Computed values

Compound	Symmetry	Case	Method	Remark	Result	experiment
CdI2-type platinum diselenide	-	-	PBE+D3(BJ)	-	N(E) within ~0.2 eV of E<sub>F</sub> 0.237 states/eV per atom; mean Fermi speed 4.591 10⁵ m/s	-
In<sub>2</sub>Te<sub>2</sub>S	-	two-dimensional crystal	PBE	-	formation energy from the elements -0.26 eV per atom	-
zinc-blende aluminum arsenide	-	+4.5% shear, axes [001] and [110]	LDA	-	CBM effective mass 0.31 m_0	unstrained AlAs (zinc blende, F-43m): electron mass = 0.71 m_e (density-of-states)
KCaWNbO6	F-43m	-	r2SCAN	-	V/N 12.5 Å³ per atom	-
CoNi<sub>2</sub>CuAl<sub>4</sub>	#47	uniaxially strained by -0.75% along [001]	PET-OMat-S (machine-learned potential)	-	V/N 12.2 Å³ per atom	-
Si<sub>5</sub>C<sub>2</sub>Ge<sub>3</sub>	#119	under biaxial strain of +3% in the (001) plane	r2SCAN	-	N(E) within ~0.2 eV of E<sub>F</sub> 0.066 states/eV per atom	-
zinc-blende cadmium sulfide	-	-	GW (G0W0 from PBE)	-	theoretical energy band gap 1.78 eV	band gap = 2.4 eV (sphalerite)
TaNbO4	Cmmm	-	WC	-	N(E) within ~0.2 eV of E<sub>F</sub> 0.486 states/eV per atom	-
Gd<sub>6</sub>Ir<sub>7</sub>Al<sub>16</sub>	#225	-	PBE+U	-	magnetic moment 1.51 Bohr magnetons per atom	-
Y<sub>6</sub>V<sub>4</sub>Rh<sub>13</sub>	#229	-	PBE	-	magnetic moment 0.15 Bohr magnetons per atom	-
B1 zinc oxide	-	under biaxial strain of -1% in the (001) plane	WC	-	theoretical energy band gap 0.84 eV	unstrained ZnO (hexagonal): band gap = 3.2 eV (300 K, direct)
hexagonal cadmium telluride	-	-	PBEsol	without LO-TO splitting	highest-frequency Γ mode without LO–TO splitting 144 cm-1	CdTe (F-43m): highest zone-centre phonon = 141 cm⁻¹ (Raman scattering)
CaSc2Si2O8	P-3c1	-1.6% biaxial strain in the (0001) plane	HSE06	-	theoretical lowest direct band-gap energy E<sub>dir</sub> 6.371 eV	-
δ-titanium hydride	#225	-	PBE	-	N(E) within ~0.2 eV of E<sub>F</sub> 0.565 states/eV per atom; mean Fermi speed 1.935 10⁵ m/s; orientationally averaged unscreened plasma frequency 2.937 eV; ⟨ρλ⟩ (orientational average) 10.67 10⁻¹⁶ Ω m²	-
Pb2HfZrO6	I4mm	-	r2SCAN	-	hole effective mass (harmonic mean over directions) 0.598 m_0	-
CeMg	#221	uniaxially strained by +2.4% along [001]	PBEsol	-	V/N 26.6 Å³ per atom	unstrained CeMg (Pm-3m): volume = 29.61 Å³/atom (diffraction)
orthorhombic germanium monosulfide	#62	under biaxial strain of +1% in the (100) plane	PBEsol	doubtful	CBM effective mass 0.27 m_0	-
Na<sub>2</sub>PdC<sub>2</sub>	#164	-	LDA	without LO-TO splitting	highest-frequency Γ mode without LO–TO splitting 1878 cm-1	highest zone-centre phonon = 1862 cm⁻¹ (powder, Raman)
α-Ti	P63/mmc	-1.6% biaxial strain in the (0001) plane	PBE	-	a 2.892 Å; unit-cell edge length c 4.710 Å; density ρ 4.661 g/cm³; average nearest-neighbor distance 2.887 Å; minimum first-shell coordination distance d<sub>min</sub> of Ti 2.887 Å; longest Ti bond length in the first coordination shell 2.892 Å	unstrained Ti (A3 (hcp), P63/mmc): a = 2.95, c = 4.688 Å; unstrained Ti (α, hcp, P63/mmc): density = 4.506 g/cm³ (293 K)
RbFeGe<sub>3</sub>O<sub>8</sub>	#5	-	r2SCAN	-	magnetic moment 0.00 Bohr magnetons per atom	-
Bi<sub>4</sub>O<sub>4</sub>SeTe	#12	-	PBE	-	formation energy from the elements -0.93 eV per atom	-
Sn2S3Se	P3m1	at 1 GPa	PBE+D3(BJ)	doubtful	static dielectric constant 17.2	-
SnSi<sub>2</sub>CGe<sub>2</sub>	#156	-	PET-MAD-S 1.6+D3(BJ) (machine-learned potential)	without LO-TO splitting	highest-frequency Γ mode without LO–TO splitting 749 cm-1	-
YAlO3	Pnma	-	r2SCAN	-	formation energy from the elements -3.70 eV per atom	formation enthalpy = -1813.4 kJ/mol (perovskite, 298 K)
GaSb	I-4m2	at 1.5 GPa	LAK	-	N(E) within ~0.2 eV of E<sub>F</sub> 0.338 states/eV per atom; mean Fermi speed 13.31 10⁵ m/s	-
CdZnSSe	#25	under biaxial strain of +1.5% in the (100) plane	MACE-MPA-0 (machine-learned potential)	-	lowest optical phonon frequency at Γ (imaginary shown as negative) 58.03 cm-1	-
zinc-blende boron nitride	-	-	PBE	without LO-TO splitting	highest-frequency Γ mode without LO–TO splitting 1026 cm-1	highest zone-centre phonon = 1056 cm⁻¹ (zinc blende (cubic), Raman scattering)
LiAg3Ir2O6	C2/m	-1% uniaxial strain along [010]	r2SCAN	-	N(E) within ~0.4 eV of E<sub>F</sub> 0.387 states/eV per atom; spin polarization P close to the Fermi level -67.47 %; max. atomic spin moment m<sub>s</sub> 0.618 Bohr magnetons	-
GeSi<sub>3</sub>O<sub>8</sub>	#12	under biaxial strain of +3% in the (100) plane	rigid-ion Morse (force field)	-	V/N 8.9 Å³ per atom	-
VNi2Si	Fm-3m	-	AM05+SOC	-	theoretical energy band gap 0.00 eV	-
Pt<sub>2</sub>TaSi	#26	+1.5% [001] uniaxial strain, lateral dimensions fixed	PBE	-	average nearest-neighbor distance 2.529 Å; minimum first-shell coordination distance d<sub>min</sub> of Pt 2.456 Å; longest Pt bond length in the first coordination shell 3.020 Å	-
Ag<sub>2</sub>PdO<sub>2</sub>	#71	-	r2SCAN	-	lowest optical phonon frequency at Γ (imaginary shown as negative) 35.08 cm-1	-